Calculated properties

formula	symmetry	system	functional	remark	result	observed
Cl10H6Pb4Si4	P-1	-	DFT-LDA	doubtful	directionally averaged hole effective mass (harmonic mean) 1.795 m_e	-
gamma''-NbNi3	-	-	LAK	doubtful: it includes the strain energy of another functional's geometry	formation energy -0.12 eV per atom	NbNi3 (Pmmn): formation enthalpy = -130 kJ/mol (give or take 0.049, by calorimetry)
CrMoN4Nb2	P-6m2	-	HSE06 hybrid DFT	-	formation energy -0.56 eV per atom	-
HfSnS4	C2/m	-	r2SCAN meta-GGA	doubtful: it includes the strain energy of another functional's geometry	formation energy -1.10 eV per atom	-
F2O3Te2	P-1	+2.4% [100] uniaxial strain	r2SCAN+D3(BJ)	-	cell length a 5.190 Å; lattice parameter b 6.156 Å; c 6.820 Å; density ρ 5.656 g/cm3; average nearest-neighbor distance 1.918 Å; shortest Te–X distance (X in the first shell) 1.887 Å	F2O3Te2 (P-1): a = 5.153, b = 6.257, c = 6.888 Å (single crystal, single-crystal X-ray diffraction, on the paper's own axes)
Ag2Ba2O2S2Zn	I4/mmm	-	LDA+U	-	directionally averaged hole effective mass (harmonic mean) 0.454 m_e	-
Be5Cd3Te8	R3m	-	DFT (PBEsol)	-	formation energy -0.28 eV per atom	-
Mg4O7Zn3	R-3m	8 GPa	HSEsol	-	theoretical band gap 4.44 eV	-
CsNaBr2	P4/nmm	+1.5% biaxial strain in the (001) plane	HSE06 hybrid DFT	-	theoretical band gap 5.08 eV	-
InPRb	C2/m	-	WC	-	volume per atom 28.1 Å^3/atom	-
CClF3	Cmc21	at 3 GPa	HSE06+D3	-	cell length a 6.696 Å; lattice parameter b 9.095 Å; c 4.449 Å; density ρ 2.561 g/cm3; average nearest-neighbor distance 1.410 Å	-
As3Mg2Ni10P	C2	-	DFT (PBEsol)	-	volume per atom 12.8 Å^3/atom	-
Ba2Mg4PdPt	Pm	-	HSE06 hybrid DFT	-	near-Fermi-level density of states (DOS, window half-width ≈ 0.4 eV) 0.462 states/eV per atom	-
Sc2GeSe	Fmmm	-	SOGGA	doubtful: it includes the strain energy of another functional's geometry	energy relative to the ordered Pmmn structure -4.339 meV per atom	-
Ba3ScPt4	P4/mmm	-	r2SCAN meta-GGA	-	near-Fermi-level density of states (DOS, window half-width ≈ 0.2 eV) 0.283 states/eV per atom; GH 20.88 GPa; E_VRH 56.56 GPa; elastic modulus C11 103.7 GPa; elastic modulus C12 41.06 GPa; elastic modulus C13 42.29 GPa	-
Ag5Ge	Amm2	-	PET-MAD-S 1.6 (machine-learned potential)	-	formation energy 0.10 eV per atom	-
B19 TiPt	Pmma	+4.5% uniaxial strain along [010]	DFT (PBEsol)	-	reflectance at 589 nm 50.39 %; n at 589 nm 3.374; imaginary part of the refractive index at 589 nm 2.841; n at 193 nm 1.412; imaginary part of the refractive index at 193 nm 2.521	-
CV3	Pnma	-	mBEEF	-	near-Fermi-level density of states (DOS, window half-width ≈ 0.4 eV) 0.761 states/eV per atom	-
Sc2NaAgTe4	Ima2	-	r2SCAN meta-GGA	-	volume per atom 27.9 Å^3/atom	-
ordered W0.75Mo0.25O3	Pmm2	biaxial ε∥ = -1%, (010) plane	r2SCAN meta-GGA	-	volume per atom 13.9 Å^3/atom	-
Al3As4In3P2	P3m1	-	rSCAN	doubtful: it includes the strain energy of another functional's geometry	formation energy -0.50 eV per atom	-
La2MnNi3Si4	P-4m2	-	r2SCAN meta-GGA	-	density ρ 6.203 g/cm3; average nearest-neighbor distance 2.546 Å; cell length a 4.087 Å; c 9.955 Å; average first-shell bond length around the Si site 2.406 Å	-
SeV3	I-42m	+4.5% [001] uniaxial strain	DFT-LDA	-	near-Fermi-level density of states (DOS, window half-width ≈ 0.4 eV) 0.993 states/eV per atom	-
PtTa8	I4/mmm	-	DFT (PBEsol)	-	min. optical phonon freq. at Γ (imag. as negative) 94.72 1/cm	-
Ba2Pd4As3Sb	P-4m2	-	WC	doubtful: it includes the strain energy of another functional's geometry	formation energy -0.81 eV per atom	-
GaPd6W	P4/mmm	biaxial ε∥ = +1%, (100) plane	DFT-LDA	-	near-Fermi-level density of states (DOS, window half-width ≈ 0.2 eV) 0.718 states/eV per atom	-
CrGeO4	P-421m	on the lattice of MoGeO4	r2SCAN meta-GGA	-	net spin moment 0.33 Bohr magnetons per atom	-
Co2NiW	I-4m2	-	DFT-LDA	-	net spin moment 0.20 Bohr magnetons per atom	-
ordered GeSe0.5Te0.5	Cm	-	r2SCAN meta-GGA	-	formation energy -0.10 eV per atom	-
Al4CoIrRh	Amm2	+2% (001) biaxial strain, out-of-plane dimension fixed	r2SCAN+rVV10	-	theoretical band gap 0.00 eV	-
C2CoGd	Cc	-	LDA+U	-	near-Fermi-level density of states (DOS, window half-width ≈ 0.2 eV) 0.309 states/eV per atom; spin polarization ratio near the Fermi energy 11.85 %; maximum local spin moment 6.963 μ_B	-
anti-ThCr2Si2-type BiGd2O2	-	+2% (001) biaxial strain, out-of-plane dimension fixed	HSE12s	-	net spin moment 2.81 Bohr magnetons per atom	-